| Crystal | Space group | Case | Method | Remark | Calculated band gap [eV] | experimental value |
|---|---|---|---|---|---|---|
| Si4 Ti1 Zr1 | F222, no. 22 | (010) biaxial strain, ε = +0.8% | GGA-PBEsol | - | 0.0 | - |
| Li2TaNbO6 | R3 | at 10 GPa | HSE06@PBE | - | 5.9 | - |
| O3 W1 | Pm-3m, no. 221 | uniaxial [001] strain of -3% | HSE06@PBE | - | 2.1 | unstrained O3 W1 (monoclinic, P21/c): band gap 2.8 eV |
| Cd1 Hg1 S4 Zn2 | P3m1, no. 156 | - | PBEsol+D3(BJ) | - | 0.8 | - |
| CsNa3Se6 | Cm | - | HSE06@PBE | - | 1.5 | - |
| Sn2GeSiO8 | Cmm2 | - | GGA-PBE | - | 0.8 | - |
| kotoite (Mg3B2O6) | - | (010) biaxial strain, ε = -1.5% | GGA-PBEsol | - | 5.4 | - |
| marcasite-type RuAs2 | - | (001) biaxial strain, ε = +2.4% | GW (G₀W₀@PBE) | - | 0.7 | unstrained RuAs2 (Pnnm): band gap 0.69 eV (powder, temperature-dependent resistivity) |
| O4 Si1 Ti1 | F-43m, no. 216 | - | PW91 | - | 3.9 | - |
| Cl1 Hf1 N1 | R-3m, no. 166 | (0001) biaxial strain, ε = +1.5% | r2SCAN+rVV10 | - | 2.5 | unstrained Cl1 Hf1 N1 (β, R-3m): band gap 3.5 eV (indirect, approximate) |
| Ge1 O4 Sn1 | Cmmm, no. 65 | - | rev-vdW-DF2 | - | 0.3 | - |
| HfZrTi2O8 | Pmm2 | - | r²SCAN | - | 2.0 | - |
| Li4CuAsF3 | P6/mmm | - | revPBE | - | 0.0 | - |
| Ge2 Se3 Sn2 Te1 | Pm, no. 6 | (001) biaxial strain, ε = -0.75% | rev-vdW-DF2 | - | 0.4 | - |
| beta-TaNO | P21/c | +2% uniaxial strain along [100] | HSE06@PBE | - | 3.3 | unstrained TaNO (P21/c): band gap 2.5 eV |
| Ga1 In3 Te4 | - | sheet | BLYP | - | 1.3 | - |
| CdZnSc4O8 | F-43m | +1.5% shear strain between [110] and [001] | GLLB-SC | - | 5.5 | - |
| HfWO5 | I4mm | - | DFT-LDA | - | 1.4 | - |
| cubic HfO2 | Fm-3m | - | HSE03 | - | 5.1 | HfO2 (monoclinic, P21/c): band gap 5.7 eV |
| Ge2 N4 Si1 | Cc, no. 9 | pressure: 8 GPa | HSE06@PBE | - | 4.5 | - |
| S3 Se1 Sn1 Zr1 | P3m1, no. 156 | - | GW (G₀W₀@PBE) | - | 1.2 | - |
| CaSi | P63/mmc | - | TPSS | - | 0.0 | - |
| Cl6 Ga1 Li1 Pt1 | P-31c, no. 163 | - | DFT-LDA | doubtful: a missing or small moment may come from starting with too little spin, or none | 0.0 | - |
| antiperovskite Co4N | - | spin polarization neglected | vdW-DF-cx | - | 0.0 | - |